Computed values

crystal	space group	case	functional	result	lab value
K2LaReN4	I-4	(100) surface, 15.2 Å film	optPBE-vdW	IP 3.79 eV	-
CrNb3C4	Pm-3m, cubic	-	DFT-PBEsol	calculated band-gap energy 0.00 eV	-
Cu2O	Pn-3m	(311) surface, 5.1 Å film	hybrid DFT (HSE06)	calculated band-gap energy 2.03 eV	bulk Cu2O (cuprite, simple cubic, Pn-3m): band gap 2.12 eV (300 K, time-resolved two-photon photoemission)
inverse Heusler Fe2CoSi	F-43m	(110) surface, 3.9 Å film	BEEF-vdW	vacuum work function 5.00 eV	-
Mo2V2C3	C2/m, monoclinic	(001) slab, 15.2 Å film	mBEEF	DOS near EF (about ±0.2 eV) 0.567 states/eV per atom	-
PdSe (palladium(II) selenide)	P42/m, tetragonal	-	DFT (r2SCAN)	cell volume per atom 20.1 Å3/atom	PdSe (P42/mbc): volume 19.50 Å³/atom (153 K, diffraction)
Al3PAs2	Cmc21, orthorhombic	(010) slab, 10.3 Å film	HSE12	calculated band-gap energy 2.54 eV	-
Ru4SrSb12	Im-3, cubic	arsenic replacing antimony, 1 in 24	DFT-PBEsol	DOS near EF (about ±0.4 eV) 0.624 states/eV per atom	-
Pt3Fe	P4/mmm, tetragonal	manganese replacing iron, 1 in 8	r2SCAN+rVV10	DOS near EF (about ±0.4 eV) 0.689 states/eV per atom; spin polarisation in the vicinity of the Fermi level -4.76 %; M_tot per cell 0.171 μ_B; maximum spin magnetic moment on a single atom 4.200 μ_B	-
Ba2CaMg3	P4/mmm	-	DFT-PBEsol	lattice parameter a 4.138 Å; unit-cell edge length c 12.63 Å	-
AgNiMg2	Fm-3m, cubic	neutral magnesium vacancy, 32-atom cell	DFT (r2SCAN)	DOS near EF (about ±0.4 eV) 0.437 states/eV per atom	-
CuC4N2H4Cl2	C2/m, monoclinic	atomically thin sheet, 2 layers	rVV10	mh* (harmonic average over directions) 1.692 m_0; maximum spin magnetic moment on a single atom 0.543 μ_B	-